Computed values

monoclinic Be2Ge2P3Sb [C2], with the lattice vectors of Be2Ge2P3As by HSE → mean distance to the nearest neighbour 2.191 Å, mean distance from the Sb site to its 4 nearest neighbours 2.437 Å
hexagonal HoCo3B2 [P6/mmm] by GGA-PBEsol → lattice constant a 4.929 Å, lattice constant c 2.970 Å, density 9.654 g/cm³, mean distance to the nearest neighbour 2.188 Å, shortest distance from B to its first shell of neighbours 2.057 Å, longest distance from B to its first shell of neighbours 2.057 Å; vs measured: a = 5.026 Å (298 K)
cubic boron nitride, uniaxial strain ∥ [111]: -1.5% by HSE → computed band gap 5.9 eV; vs measured: unstrained BN (cubic, F-43m): band gap = 6.5 eV (300 K)
CoNiSn4 [P4/mmm] by r²SCAN → density of states within about 0.2 eV of the Fermi level 0.328 states/eV per atom, Drude plasma energy (mean over directions) 5.020 eV, Drude plasma energy (in the basal plane) 5.116 eV, Drude plasma energy (along c) 4.821 eV, resistivity times mean free path, ρλ (mean over directions) 17.36 10⁻¹⁶ Ω m², resistivity times mean free path, ρλ (in the basal plane) 16.83 10⁻¹⁶ Ω m²
tetragonal CsIF [I4/mmm] by PET-MAD-S 1.6 (machine-learned potential) → formation energy -2.0 eV per atom
HfPtAg [I4mm] by HISS → volume 18 Å³ per atom
VRh [Pm-3m], on the lattice of VCo by PBEsol+DMFT → largest lasting moment of a d shell in the paramagnet 0.747 μB, largest instantaneous moment of a d shell 1.985 μB, mass enhancement of the quasiparticles 1.568
tetragonal MnAg2AuS4 [I-42m] by GGA-PBEsol → density of states within about 0.2 eV of the Fermi level 0.391 states/eV per atom, spin polarisation near the Fermi level 65.13 %, largest spin moment on one atom 1.973 μB
triclinic Sb3AsNb4O16 [P1] by GGA-PBEsol → static dielectric constant 47
trigonal LiYAl4 [P-3m1] by GGA-PBEsol → bulk modulus 65 GPa
tetragonal Ir8PdPt [P4/m] by PBEsol+DMFT → largest lasting moment of a d shell in the paramagnet 0.047 μB, largest instantaneous moment of a d shell 0.848 μB, mass enhancement of the quasiparticles 1.008
tetragonal Ta4CoSi [I422], uniaxial strain ∥ [110]: +1.6% by GGA-PBEsol → density of states within about 0.2 eV of the Fermi level 0.908 states/eV per atom, energy relative to the unstrained cell 3.762 meV/atom, uniaxial stress, positive in tension 4.731 GPa
Ta2TiCN2 [Ama2] by DFT-LDA → density of states within about 0.4 eV of the Fermi level 0.421 states/eV per atom
tetragonal Zn2SnGeN4 [I-4] by r²SCAN (remark: without LO-TO splitting) → highest zone-center phonon 720 cm⁻¹
Bi2SiO5 [Cmc21], -1% uniaxial strain along [100] by optB88-vdW → volume 14 Å³ per atom
trigonal Ba3Zr2SnO9 [P-3m1] by HSE → computed band gap 5.5 eV
orthorhombic Mg3ZnO4 [Cmmm], +2.4% (001) biaxial strain by MS1 → energy relative to the unstrained cell 12.16 meV/atom, mean in-plane stress, positive in tension 8.170 GPa
MgBeC4 [Cmmm] by r2SCAN+rVV10 → volume 11 Å³ per atom
cubic LiAuTe [F-43m] by DFT-LDA → volume 21 Å³ per atom
rhombohedral Hg2Zn3Se4Te [R3m], +1% equibiaxial strain in (0001), other strain components zero by Hartree-Fock → energy relative to the unstrained cell 2.136 meV/atom, mean in-plane stress, positive in tension 1.154 GPa
β-tellurium trioxide, uniaxial [0001] strain of +3%, laterally clamped by GGA-PBEsol (remark: doubtful) → mean electronic relative permittivity 5.588, long-wavelength refractive index (mean over directions) 2.364
KInO2 [P63/mmc] by optPBE-vdW (remark: doubtful) → hole mass (harmonic mean over directions) 1.862 m_e
monoclinic KAgO2 [C2/c], +0.5% (001) biaxial strain by r2SCAN+D4 (remark: without LO-TO splitting) → highest zone-center phonon 598 cm⁻¹
cubic Mn2CoGe [F-43m], -2% (001) biaxial strain by r²SCAN (remark: doubtful: the run may have ended in a false, metastable or unconverged electronic or spin state) → magnetic moment 2.2 μB per atom; vs measured: unstrained Mn2CoGe (F-43m): saturation moment per atom = 0.7475 μB (polycrystal, 5 K, SQUID)
monoclinic MgCdZn2Te3Se [Cm] by HSE (remark: doubtful: it includes the strain energy of another functional's geometry) → energy of mixing from MgCdZn2Te4 and MgCdZn2Se4 in the I-42m structure 9.420 meV/atom
tetragonal Zr2TiCu [P4/mmm] by r²SCAN (remark: without LO-TO splitting) → highest zone-center phonon 236 cm⁻¹
cubic Mo3Rh [Fm-3m] by DFT-LDA → volume 15 Å³ per atom
orthorhombic TaNbAsN [Pmm2] by r²SCAN → density 10.65 g/cm³, mean distance to the nearest neighbour 2.392 Å, lattice constant a 3.124 Å, lattice constant b 3.161 Å, lattice constant c 11.45 Å, mean distance from the N site to its 6 nearest neighbours 2.340 Å
tetragonal Zn2SeTe [P-4m2] by HSE → computed smallest direct gap 1.958 eV; vs measured: ZnSe0.5Te0.5 (alloy, F-43m): band gap = 2.12 eV
monoclinic Lu3Cu2AgO6 [C2/m] by GGA-PBEsol → static dielectric constant 12
rhombohedral zinc silicon nitride [R3m] by GGA-PBEsol (remark: doubtful) → mean electronic relative permittivity 6.029, long-wavelength refractive index (mean over directions) 2.455; vs measured: ZnSiN2 (Pna21): refractive index = 2.18 (film, at 676.4 nm, in the basal plane, TM guided mode, assumed to be n_y)
orthorhombic Hf6ZnAg5 [Cmm2] by GGA-PBEsol → bulk modulus 130 GPa